Computed values

r2SCAN+rVV10 gives GeNb₂MoS₆ (0001) (P6₃/mcm) (remark: may be polar) a surface energy σ of 0.60 J m-2. DFT (r2SCAN) gives Zn2Ti5O12 (C2/m) a computed energy gap of 2.87 eV. DFT (r2SCAN) predicts that pyrochlore samarium zirconate has a formation energy per atom of -3.78 eV/atom. Measurements on it find a formation enthalpy of -973 kcal/mol (298 K). G0W0@r2SCAN (with r2SCAN's spin-orbit coupling added) gives Ca₃AlAs₃ (Pnma) a computed minimum direct band gap (G0W0+SOC) of 1.70 eV and a computed Eg,dir − Eg (G0W0+SOC) of 0.00 eV. hybrid DFT (HSE06) gives KSbTe (P2₁/m) a computed minimum vertical gap between the valence and conduction bands of 0.27 eV and a computed energy gap including spin-orbit interaction of 0.13 eV. DFT (PBEsol) predicts that B2 CoGa (Pm3̄m) has a formation energy per atom of -0.33 eV/atom. When it is measured, the formation enthalpy is -71 kJ/mol (B2). r2SCAN+rVV10 predicts that Mg2ZnO3 (C2/m) has a density ρ of 4.79 g/cm³, an E_hull (compound itself excluded from the hull) of 24 meV atom⁻¹ and a cohesive energy (E_coh) of 4.86 eV/atom. DFT (r2SCAN) predicts that Y2UZrN5H (P1) has a largest local moment of 1.18 μ_B, a magnetisation μ0M of 0.00 T, a magnitude of the spin polarisation of the Fermi-level density of states of 0.00 % and a FM stabilisation energy against the most favourable competing order of -8 meV per magnetic atom. DFT (r2SCAN) gives Ag₂TeO₃ (silver(I) tellurite) (P2₁/c) a density ρ of 7.09 g/cm³, an E_hull (compound itself excluded from the hull) of 32 meV atom⁻¹ and a cohesive energy (E_coh) of 3.39 eV/atom. DFT (r2SCAN) gives AcW₄Mo₂N₉ (Cmcm) a rigidity modulus of 107 GPa and an elastic modulus (E) of 277 GPa. r2SCAN+rVV10 gives the (013) surface of CrICl (Pmmn) a surface energy σ of 0.14 J m-2. DFT (r2SCAN) predicts that MgAuGa (Pnma) has a rigidity modulus of 27 GPa and an elastic modulus (E) of 73 GPa. DFT (r2SCAN) gives Zn₈FeGa₃O₉N₃ (P1) a V/N of 11.8 Å³/atom. DFT (r2SCAN) predicts that FeBe₂ (P3m1) has a V/N of 8.8 Å³/atom. Measurements on FeBe2 (P63/mmc) find a volume of 8.84 Å³/atom (diffraction). r2SCAN+D4 predicts that RbCr₂Te₄ (R3̄m) has a compression modulus of 38 GPa. DFT (r2SCAN) predicts that Ag₉Zr₃O₁₆ (P4̄) (remark: the magnetic order is undecided) has a largest local moment of 0.33 μ_B, a magnetisation μ0M of 0.10 T, a magnitude of the spin polarisation of the Fermi-level density of states of 59 % and a FM stabilisation energy against the most favourable competing order of 1 meV per magnetic atom. DFT (r2SCAN) predicts that K₂Nb₃O₆ (0001) (P6₃/mcm) (slab: large) has a ΔE_ads(CO) at the r²SCAN level of -0.31 eV. the study of a defect (r2SCAN, against HSE06's band edges) gives an interstitial H atom in Be₄CdPo₃Te₂ (Imm2) a defect formation energy (DFE) with EF at the center of the band gap, under defect-favoring growth conditions of 0.87 eV. DFT (r2SCAN) gives TiNbGaGe₃ (110) (C2) a surface energy σ of 1.46 J m-2. DFT (PBEsol) predicts that Mo₆NiZn₃N₂ (P2₁) (compare: mixture) has a DFT energy gap at the PBEsol level of 0.00 eV. DFT (r2SCAN) predicts that Cs₈K₄La₄H₃F₂₁ (110) (P1̄) has a surface energy σ of 0.27 J m-2. r2SCAN+U gives Sr₈Ti₇O₂₀(O₂)₂ (P2₁/c) a density ρ of 4.97 g/cm³ and an E_hull (compound itself excluded from the hull) of 19 meV atom⁻¹. DFT (r2SCAN) predicts that DyPdCu₄ (F4̄3m) (remark: 4f moments left out) has a magnetization M of 0.00 μB per atom. r2SCAN+U+rVV10 predicts that Ni(BF₄)F (P1̄) has a formation energy per atom of -2.70 eV/atom. r2SCAN+U gives BiCoO₄ (I4₁md) a formation energy per atom of -1.01 eV/atom. r2SCAN+rVV10 gives AgBi₂O₂(PO₄) (P2₁) a density ρ of 7.66 g/cm³, an E_hull (compound itself excluded from the hull) of 9 meV atom⁻¹ and a cohesive energy (E_coh) of 4.54 eV/atom. DFT (r2SCAN) gives Be₃ZnPo₄ (P4̄3m) a magnetization M of 0.00 μB per atom. DFT (r2SCAN) gives interstitial He in Ca3EuCl4F4 (P4mm) an Eb of one added He atom of -1.09 eV, a relaxation volume of one He interstitial of 12.3 Å^3 and a Δμ_tot of the cell upon incorporation of a single He atom of 0.00 μ_B. a learned potential, on a structure that the potential relaxed and DFT didn't gives KTe₂ (I4/mcm) a MLIP-relaxed volume (no DFT relaxation) of 35.60 Å³/atom, a MLFF formation energy E_form of the MLFF-optimised structure without DFT re-optimisation of -0.615 eV/atom and a ΔE_MLIP vs. competing phases (MLIP-relaxed, not DFT-relaxed) of 71 meV atom⁻¹. DFT (r2SCAN) gives Rh3Sn (Pm-3m) a compression modulus of 223 GPa. DFT (r2SCAN) predicts that LiCaPO₄ (lithium calcium orthophosphate) (I4̄) has a V/N of 11.4 Å³/atom. In experiments on LiCaPO4 (P31c), the volume is 11.63 Å³/atom (diffraction). r2SCAN+rVV10 predicts that Mg₃Rh₂Cu₂CdSb₄ (101̄) (Pm) has a surface energy σ of 0.89 J m-2.